Simulation summary

We ran r²SCAN on Zr2IrSn in Pnma and found that its mass per unit volume is 9.61 g/cm³, its E_compound − E_competing phases is 41 meV atom⁻¹, its E_coh is 6.21 eV/atom and its electronic DOS g(E_F) is 0.69 per eV per atom. When In2 Se5 Si1 in P-3m1, #164 is calculated with r2SCAN+rVV10, the net magnetic moment μ is 0.00 μB per atom. When As1 B1 O3 in R3, #146 is calculated with r2SCAN+rVV10, the formation enthalpy is -1.86 eV/atom. We ran HSE06 on Ca2 Ir1 O6 Zn1 in P21/c, #14 and found that its calculated electronic band gap is 1.77 eV. We ran r²SCAN on Cu2ScAlO4 in C2/c and found that its mean atomic volume is 11.2 Å^3/atom. When (O2)6Al12(F2)F46 in P-1 is calculated with r2SCAN+rVV10 (remark: the magnetic order is undecided), the maximum local magnetic moment is 0.29 μ_B, the μ_0M_s is 0.03 T and the energy change from FM to the most stable non-FM ordering is 0.0 meV per magnetic atom. When calcium selenide (CaSe) in P63/mmc, #194 is calculated with r²SCAN, the net magnetic moment μ is 0.00 μB per atom. We ran r²SCAN on Hf1 Mn1 P1(013) in Pnma, #62 and found that its specific surface energy is 2.06 J m-2. We ran r²SCAN on Hg1 Mn5 in C2/m, #12 and found that its maximum local magnetic moment is 4.02 μ_B, its μ_0M_s is 0.00 T, its unsigned degree of spin polarisation at E_F is 0.00 % and its energy change from FM to the most stable non-FM ordering is -152 meV per magnetic atom. We ran r2SCAN+U on LiCu3Mn5O12 in P2/m and found that its mean atomic volume is 10.7 Å^3/atom. We ran r²SCAN on B2 Co3 Hf1 in P6/mmm, #191 and found that its bulk modulus B_0 is 273 GPa. When As2 O2 Sr5 in Pbam, #55 is calculated with r²SCAN, the net magnetic moment μ is 0.00 μB per atom. We ran r2SCAN+rVV10 on copper(II) phosphate (Cu3(PO4)2) in P-1, #2 and found that its shear modulus is 51 GPa and its Young modulus is 129 GPa. We ran r2SCAN+U on As4 Ba3 Fe6 O20 in P-1, #2 (remark: the magnetic order is undecided) and found that its maximum local magnetic moment is 3.98 μ_B, its μ_0M_s is 0.00 T and its energy change from FM to the most stable non-FM ordering is -99 meV per magnetic atom. When Rh3Si in I-4 is calculated with r²SCAN, the mass per unit volume is 10.39 g/cm³, the E_coh is 5.73 eV/atom and the electronic DOS g(E_F) is 0.885 per eV per atom. We ran r²SCAN on Al1 Ge1 Mn4 Sn1 in P4mm, #99 (remark: the magnetic order is undecided) and found that its net magnetic moment μ is 0.08 μB per atom. When SrF2 (CaF2 type, Fm-3m) is measured, the density is 4.18 g/cm³. When SrF2 (Fm-3m) is measured, the cohesive energy is 368.3 kcal/mol. When strontium fluoride (SrF2) in P-62m, #189 is calculated with r²SCAN, the mass per unit volume is 4.78 g/cm³, the E_compound − E_competing phases is 33 meV atom⁻¹ and the E_coh is 5.39 eV/atom. When Ba3 Fe2 Ge1 O5 P1 Sc2 in I4mm, #107 is calculated with r²SCAN, the maximum local magnetic moment is 2.72 μ_B, the μ_0M_s is 0.00 T, the unsigned degree of spin polarisation at E_F is 0.00 % and the energy change from FM to the most stable non-FM ordering is -247 meV per magnetic atom. When Co0.75Mn0.25 (alloy, Fm-3m) is measured, the saturation moment per atom is 0.5 μB (magnetisation). We ran r²SCAN on Co3 Mn1 in P4/mmm, #123 and found that its net magnetic moment μ is 2.26 μB per atom. When quasi-skutterudite Ca3Rh4Sn13 is calculated with r²SCAN, the shear modulus is 29 GPa and the Young modulus is 78 GPa. When ordered NiSb0.25As0.75 in Cmcm, #63 is calculated with r²SCAN, the calculated electronic band gap is 0.00 eV. When BaLa2SnTe2 in P-3m1 is calculated with r2SCAN, harmonic, the minimum optical phonon frequency at q = 0 (r2SCAN, imaginary given as negative) is 59 cm^-1, the r2SCAN maximum zone-center phonon frequency without the nonanalytic correction is 146 cm^-1, the lowest cell-doubling phonon frequency (r2SCAN, negative if imaginary) is 31 cm^-1, the frequency of the leading phonon instability in r²SCAN (negative, 0 if no mode is unstable) is 0 cm^-1, the phonon cutoff frequency from r2SCAN is 150 cm^-1 and the avg. phonon freq. (DFT, r2SCAN) is 91 cm^-1. We ran r2SCAN+U on Fe5 Na1 O8 in Cm, #8 and found that its maximum local magnetic moment is 3.93 μ_B, its μ_0M_s is 0.00 T and its energy change from FM to the most stable non-FM ordering is -214 meV per magnetic atom. When Br1 F1 Gd1 in P63mc, #186 is calculated with r2SCAN+rVV10 fit to orders, Monte Carlo, the magnetic ordering temperature from energy mapping is 253 K. When Al2V3S6 in P-31c is calculated with HSE06, the calculated electronic band gap is 2.54 eV. When TiBe3O in P3 is calculated with r²SCAN (remark: the magnetic order is undecided), the net magnetic moment μ is 0.23 μB per atom. When Fe3InO6 in Pc is calculated with HSE06, the formation enthalpy is -1.69 eV/atom. When Br3 Ge1 Rb5 Zn1 in P-4m2, #115 is calculated with r²SCAN, the maximum local magnetic moment is 0.16 μ_B and the μ_0M_s is 0.00 T. When Ba1 Mg1 O2 in P3121, #152 is calculated with r2SCAN+rVV10, the bulk modulus B_0 is 89 GPa. When As6 Br2 Ca1 Hg3 O18 in P-1, #2 is calculated with r2SCAN+rVV10, the net magnetic moment μ is 0.00 μB per atom. We ran r²SCAN on the (0001) surface of Nb2Mn3Be in P63/mmc and found that its vacuum work function is 3.76 eV. We ran r2SCANh on Bi2 Cs3 Cu1 S5 in P2/c, #13 and found that its net magnetic moment μ is 0.00 μB per atom.